According to EAM (force field), triclinic MgAl$_{4}$ [P$\bar{1}$] (remark: doubtful) has a bulk modulus of 73 GPa. According to r²SCAN, the (11$\bar{2}$0) facet of rhombohedral IrAl$_{3}$ [R$\bar{3}$m] (4.3 Å slab) has a work function of 4.50 eV. According to SevenNet-0+D3(BJ) (machine-learned potential), a neutral Li interstitial in HfGeSi4N8 [I-4] (28-atom cell, from the pure elements) has a defect formation energy of 0.60 eV. According to LAK, the point defect V$_\text{Mo}$[0] in orthorhombic IrMoO$_{5}$ [Amm2] (biaxial ε$_{∥}$ = +1.2%, (001) plane in the ordered lattice's basis, cell size 28 atoms, μ$_{i}$ at pure-element values) (remark: doubtful: it includes the strain energy of another functional's geometry) has a defect formation energy of 9.59 eV. At the PBEsol level, WC-type niobium nitride shows a lattice constant a of 2.934 Å, a lattice constant c of 2.856 Å, a density of 8.341 g/cm³, a mean distance to the nearest neighbour of 2.215 Å and a shortest distance between two atoms of 2.215 Å. In experiments on it, a = 2.95 Å (WC type, Nb-rich limit of homogeneity range). In experiments on NbN (rock salt (B1), Fm-3m), the density is 8.48 g/cm³ (X-ray density). According to LDA, a neutral In vacancy (site 2 of 3) in In3GaSe4 [P3m1] (32-atom cell) (remark: doubtful) has a net spin moment of the cell of 0.000 μB and a largest spin moment on one atom of 0.000 μB. At the PBEsol level, the (11-20) surface of In3NPSb [P3m1] (8.1 Å film) shows an ionization energy of 4.62 eV. At the PBE0 level, orthorhombic Ba$_{2}$ZrTiO$_{6}$ [Amm2] shows a calculated band gap of 4.97 eV. In experiments on Ba2ZrTiO6 (alloy, Pm-3m), the band gap is 3.3 eV (diffuse reflectance). According to PET-MAD-S 1.6 (machine-learned potential), the (101) facet of tetragonal zirconium dioxide [P4$_{2}$/nmc] (8.8 Å slab) has a surface energy of 1.26 J/m2. In experiments on ZrO2 (tetragonal, P42/nmc), the mean surface energy is 0.9 J/m² (powder, nanostructure, surface enthalpy, nanocrystalline, area from XRD crystallite size, oxide melt solution calorimetry). At the PBE+D3(BJ) level, hexagonal niobium diselenide [P6$_{3}$/mmc] shows a lattice constant a of 3.418 Å, a lattice constant c of 24.23 Å, a density of 6.794 g/cm³, a mean distance to the nearest neighbour of 2.591 Å and a mean spacing of the layers of 6.058 Å. Experiment gives it a = 3.44, c = 25.24 Å (4H, phase reported at Nb excess x 0.05-0.17). Experiment gives NbSe2 (2H, P63/mmc) a density of 6.3 g/cm³. According to PBEsol, the point defect Ni$_\text{Ge}$ in orthorhombic ordered TiSi$_{0.75}$Ge$_{0.25}$ [Fmmm] (on 1 of 4 sublattice sites) has a substitution energy of -0.36 eV. At the rigid-ion Morse (force field) level, the (10$\bar{1}$0) facet of wurtzite magnesium oxide [P6$_{3}$mc] (14.3 Å slab) shows a surface energy of 1.22 J/m2. Experimentally, MgO (Fm-3m) has a mean surface energy of 1 J/m² (298 K, in vacuum or inert gas).